Calculated properties

When BaLuCuFeO₅ (space group #99) (+0.75% uniaxial strain along [110]) is calculated with r²SCAN (remark: not the ground state), the a is 3.861 Å, the unit-cell parameter c is 7.689 Å, the theoretical density is 7.415 g cm⁻³, the average nearest-neighbor distance is 2.065 Å, the shortest Cu–X distance (X in the first shell) is 1.937 Å and the first-shell Cu bond distance (max.) is 1.937 Å. Experimentally, unstrained BaLuCuFeO5 (P4mm) has a = 3.857, c = 7.646 Å (powder XRD).
We ran r²SCAN on Mo₄CrSi₃ (space group #140) and found that its a is 9.579 Å, its unit-cell parameter c is 4.773 Å, its theoretical density is 7.886 g cm⁻³ and its average nearest-neighbor distance is 2.485 Å.